## TaSi [P6_3/mmc], (0001)-oriented surface, 14.8 Å thick film
LDA results
mean nearest-neighbor separation: 2.443 Å
vertical distance between the film's topmost and bottommost nuclei: 13.16 Å
shortest interatomic distance: 2.417 Å

## TiSi [Cmmm], (010)-oriented surface, 4.1 Å thick film
r2SCAN results
DOS within ~0.2 eV of E_F: 0.405 states/eV per atom

## Pd3Mn3SiGe2 [P-62m]
r2SCAN results
remark: doubtful: the cell and its end members may not have kept one structure
energy of mixing ΔE_mix (reference states: MnPdGe and MnPdSi, both in space group P-62m): -19.85 meV per atom

## WHfO4 [Cmmm], (010)-oriented surface, 3.5 Å thick film
PBE results
mean nearest-neighbor separation: 2.001 Å
vertical distance between the film's topmost and bottommost nuclei: 2.457 Å
shortest interatomic distance: 1.963 Å

## BeGePAs [R3m], (11-20)-oriented surface, 7.6 Å thick film
LDA results
ionization potential: 5.32 eV

## NiPt2Co [Pmmm], (110)-oriented surface, 6.4 Å thick film
PW91 results
net magnetization: 0.90 μB/atom

## ordered Sn0.25Ge0.125Si0.625 [Cmm2]
PBE results
computed width of the largest electronic gap close to E_F: 0.232 eV
computed energy separation between the highest filled and lowest empty states: 0.232 eV

## Al2InN3 [P3m1], O replacing N (site 4 of 6), 1 out of 18
PBEsol results
lattice constant a: 3.231 Å
c-axis length: 15.98 Å
average nearest-neighbor distance at the 4-coordinate dopant site: 2.085 Å
change in average atomic volume: -0.151 %

## MgCaSi, (11-20)-oriented film, about 9 Å thick, orientation given in the ordered crystal's axes, with cadmium in place of the outermost magnesium
PBEsol results
work function: 4.05 eV

## 6H-ZnS, neutral Zn self-interstitial, 36-atom supercell
PBE results
computed width of the largest electronic gap close to E_F: 1.298 eV
computed energy separation between the highest filled and lowest empty states: 0.741 eV
experimental value: undoped ZnS (6H, P63mc): band gap 3.84 eV

## demicheleite-(I) (BiSI) [Pnma]
r2SCAN results
atomic volume: 32.8 Å^3/atom
experimental value: volume 29.62 Å³/atom (diffraction)

## B2 ScAl [Pm-3m]
PBEsol results
DOS within ~0.4 eV of E_F: 0.518 states/eV per atom